Simulation summary

Q: What does r2SCAN+rVV10 give for MgAsS3 (C2/m)?
A: The volume is 21.8 Å³/atom.

When TaON (P21/c) is measured, the band gap is 2.4 eV.
Task: estimate the G0W0 with the Wannier-Mott model (from r2SCAN) result for baddeleyite-type TaON (remark: estimated for the indirect exciton, with the direct one at 3.14 eV, and with the binding by the Wannier-Mott model).
Answer: theoretical optical gap by G0W0 and the Bethe-Salpeter equation 2.94 eV

Q: What does DFT-r2SCAN give for the (1 0 0) surface of Nb2B (I4/mcm)?
A: The surface energy is 2.99 J/m2.

Experiment gives Cu3AsSe4 (I-42m) a formation enthalpy of -146.3 kJ/mol (powder, 298 K, EMF).
Q: What does HSEsol give for famatinite-type Cu3AsSe4?
A: The energy of formation is -0.25 eV/atom.

Q: What does DFT-HSE06 give for GdTa3O9 (Pnma)?
A: The theoretical least direct gap is 4.32 eV.

Q: What does DFT-r2SCAN give for the (1 1 0) surface of TaSn (Immm)?
A: The work function is 4.17 eV.

Q: What does DFT-HSE06 give for GaGeO3 (P-31m)?
A: The net moment is 0.00 μB/atom.

Q: What does DFT-r2SCAN give for the (010) surface of Co3Sn5Ge (C2/m)?
A: The work function is 4.51 eV.

Task: estimate the r2SCAN+rVV10 result for the (1 1 0) surface of PtIn2 (Fm-3m).
Answer: work function 4.50 eV

Q: What does r2SCAN+U give for orthorhombic Gd2TiO5?
A: The density is 6.59 g/cm³ and the energy above competing phases is -25 meV/atom.

Q: What does the RPA on parting layers (on PBEsol's orbitals, with r2SCAN+rVV10's spacing and relaxation) give for PbLa2Br2 (P-3m1)?
A: The exfoliation energy by the RPA is 10.5 meV/Å².

Q: What does DFT-r2SCAN give for LaPtGe (I41md)?
A: The density is 9.76 g/cm³, the energy above competing phases is -69 meV/atom, the cohesive energy is 5.70 eV/atom and the states at Fermi level is 0.57 per eV per atom.

Task: estimate the GW (G0W0 from r2SCAN) result for Ba3Sb2O6 (P-1) (start: r²SCAN).
Answer: theoretical band gap 4.80 eV

Task: estimate the DFT-r2SCAN result for La3BO3N2 (Pnma).
Answer: elongation of the equilibrium shape 1.24, flatness of the equilibrium shape 1.206, share of the equilibrium shape on its main form of face 26 %, mean surface energy of the equilibrium shape 1.03 J/m², formation energy of a 5 nm particle -2.613 eV per atom and sphericity of the equilibrium shape 0.93

Q: What does DFT-r2SCAN give for a nitrogen interstitial (N_{i}) in TaRu7 (P-6m2)?
A: The binding energy of one added N atom is -0.31 eV, the volume that one added N atom takes up is 7.2 Å³ and the change of the cell's net moment with one N atom added is 0.00 μB.

Q: What does DFT-r2SCAN give for the (1 0 2) surface of BaAgSeF (P4/nmm)?
A: The ionization energy is 3.92 eV.

Task: estimate the r2SCAN+U result for MgVSi2O6 (C2/c).
Answer: bulk modulus 127 GPa

Q: What does DFT-r2SCAN give for the (100) surface of NaInGe2O6 (C2/c) (remark: perhaps lowered by a distortion)?
A: The surface energy is 1.12 J/m2.

Task: estimate the r2SCAN+rVV10 result for GaSn2Bi (I-42d).
Answer: density 6.42 g/cm³, energy above competing phases 50 meV/atom, cohesive energy 3.05 eV/atom and states at Fermi level 0.09 per eV per atom

Task: estimate the DFT-r2SCAN result for La3Cu4Ge4 (Immm).
Answer: density 7.18 g/cm³, energy above competing phases -3 meV/atom, cohesive energy 4.58 eV/atom and states at Fermi level 0.38 per eV per atom

Q: What does DFT-HSE06 give for LaTaN3 (P21/c)?
A: The theoretical least direct gap is 1.54 eV.

Task: estimate the r2SCAN0 result for the neutral oxygen vacancy (V_{O}) in Dy2MgTiO6 (P21/c) (remark: 4f moments left out).
Answer: change of the net moment by a vacancy 0.00 μB

Q: What does r2SCAN+D4 give for AgTe5 (P-1)?
A: The energy of formation is 0.02 eV/atom.

Task: estimate the HSEsol result for ZrSnSe4 (Imm2).
Answer: volume 26.3 Å³/atom

Q: What does r2SCAN for the defects, against the other code's G0W0 band edges give for tetragonal PbTiO3 (P4mm)?
A: The p-type doping limit above G0W0's valence-band top is 0.66 eV and the n-type doping limit below G0W0's conduction-band bottom is 0.60 eV.

As measured, ZrMo2O8 (C2/c) has a volume of 13.00 Å³/atom (diffraction).
Task: estimate the r2SCAN+rVV10 result for ZrMo2O8 (P-31c).
Answer: volume 15.3 Å³/atom

Task: estimate the DFT-r2SCAN result for the (1 0 7) surface of Sr3Au4Ga4 (Immm).
Answer: surface energy 0.76 J/m2

Q: What does DFT-HSE06 give for LiBi3S5 (C2/m)?
A: The theoretical band gap is 1.77 eV.

Measurements on Ba3P4 (Fdd2) find a volume of 29.74 Å³/atom (diffraction).
Q: What does r2SCAN+rVV10 give for Ba3P4 (Fdd2)?
A: The volume is 29.8 Å³/atom.

Q: What does RPBE give for the (0 0 1) surface of BiIn3Te2 (I4/mmm)?
A: The work function is 4.39 eV.

Q: What does DD-r2SCANH with spin-orbit coupling give for schafarzikite-type MgSb2O4?
A: The theoretical band gap is 4.24 eV.

Q: What does DFT-r2SCAN give for La2SnAs (Cmcm)?
A: The net moment is 0.00 μB/atom.